DFT results

compound; space group; system; theory; volume [Å³ per atom]; lab value
BaPb2Te3; Immm; -; HSE06; 38; -
TiSiO4; Pnc2; -; HSE06; 9; -
Pd5Sn; C2/m; -; r²SCAN; 16; -
HfRuRhGa; F-43m; under biaxial strain of +4.5% in the (001) plane; HSEsol; 16; -
V6InSb; Pm-3; -; HSEsol+SOC; 14; -
Rh3CuAl4; P4/mmm; -; r²SCAN; 13; -
PbMgSnHgTe4; P2/m; -; r²SCAN+SOC; 31; -
TiIrHgAl; F-43m; -; PET-MAD-S 1.6 (machine-learned potential); 16; -
MoNi5; Cmmm; -; LDA; 11; -
2H-WS2; P63/mmc; -; vdW-DF3-opt1; 18; volume 17.68 Å³/atom (diffraction)
BeAg2SiTe4; I-4; -; PET-OMat-S (machine-learned potential); 29; -
HfZr2NbN4; Pmmm; -; PBEsol; 11; -